DFT results

| Compound | Symmetry | System | measured | Method | Mean atomic volume [Å3/atom] |
|---|---|---|---|---|---|
| Ir2Si | Fm-3m | - | - | DFT (LDA) | 14.5 |
| cesium rubidium manganese oxide (CsRb2MnO4) | I-4, No. 82 | - | - | DFT-r2SCAN | 23.3 |
| scandium aluminum nitride (ScAlN2) | C2/m, No. 12 | - | - | WC | 9.9 |
| silver gallium aluminum oxide (Ag2GaAlO4) | P-6m2, No. 187 | - | - | DFT-PBEsol | 11.4 |
| Ta-Cu-Al compound Ta2CuAl | I4/mmm, No. 139 | - | - | DFT-PBEsol | 15.4 |
| BrI5LiNa2Y | P1, No. 1 | - | - | r2SCAN+D3(BJ)-ATM | 35.8 |
| h-BN | P63/mmc | at 4 GPa | BN (P63/mmc) at ambient pressure: volume = 9.04 Å³/atom (diffraction) | DFT (LDA) | 8.0 |
| In3GaP3Sb | R3m | - | - | HISS | 25.9 |
| Co-Pt-Ni compound CoPtNi2 | F222, No. 22 | - | - | PET-OMat-S (machine-learned potential) | 12.1 |
| Ru-Cu-Al compound Ru2CuAl9 | P-3m1, No. 164 | - | - | DFT-r2SCAN | 14.3 |
| SrCaAlNbO6 | F-43m | - | - | DFT-PBEsol | 11.5 |
| Ru-Ir-Ni-Al compound RuIrNiAl3 | P3m1, No. 156 | - | - | DFT (LDA) | 12.5 |
| B2LaN2Sb2Y | P4mm, No. 99 | - | - | DFT-PBEsol | 17.7 |
| Nb-Mn compound Nb4Mn | I4/m, No. 87 | +2% isotropic strain within the (001) plane | - | r2SCAN+rVV10 | 16.7 |
| BaMg2AgAu | I4mm | - | - | r2SCAN+SOC | 25.7 |
| BGa2InSb4 | Pm, No. 6 | - | - | MACE-MPA-0 (machine-learned potential) | 28.3 |
| sodium titanium selenide (NaTiSe2) | I-4m2, No. 119 | - | - | MACE-MPA-0 (machine-learned potential) | 24.7 |
| Cl6CsGeK | F-43m, No. 216 | - | - | MACE-MPA-0 (machine-learned potential) | 30.9 |
| Ca-Bi compound CaBi | P6_3/mmc, No. 194 | -1.6% isotropic strain within the (0001) plane | - | r2SCAN+SOC | 33.8 |
| calcium nickel silver silicide (CaNiAgSi2) | I-4m2, No. 119 | - | - | MS-B86bl | 17.2 |
| aluminum selenide (Al2Se5) | I4/m, No. 87 | - | - | DFT-HSE06 | 25.1 |
| Cd-In-Bi compound Cd2InBi | P4/mmm, No. 123 | - | - | DFT-HSE06 | 26.3 |
| LaRhNiGa2 | I-4m2 | - | - | rSCAN | 18.2 |
| C15 TaV2 | - | -3% axial strain in the [110] direction | unstrained TaV2 (Fd-3m): volume = 15.29 Å³/atom (diffraction) | DFT-PBEsol | 14.5 |
| Nb2TiC3 | Immm | - | - | SOGGA | 10.6 |
| In3NaP2Te2 | P-4m2, No. 115 | -3% isotropic strain within the (001) plane | - | CHGNet 0.3.0+D3(BJ) (machine-learned potential) | 30.7 |
| Sc-Rh-In compound ScRh2In | Fm-3m, No. 225 | - | - | SG4 | 16.1 |
| KLiSO4 | F-43m | - | KLiSO4 (P63): volume = 14.12 Å³/atom (diffraction) | DFT-PBEsol | 16.0 |
| γ-CdH2O2 | - | +1% isotropic strain within the (001) plane | unstrained CdH2O2 (Cm): volume = 9.85 Å³/atom (diffraction) | BEEF-vdW | 10.9 |
| zinc-blende CdTe | F-43m | +3% uniaxial strain along [110] | unstrained CdTe (F-43m): volume = 34.01 Å³/atom (diffraction) | SCAN+rVV10 | 34.7 |
| Sc2SbBi | P63/mmc | +1.5% biaxial strain in the (0001) plane | - | DFT (LDA) | 25.2 |
| BaZnCu | P-6m2 | - | - | DFT-HSE06 | 27.6 |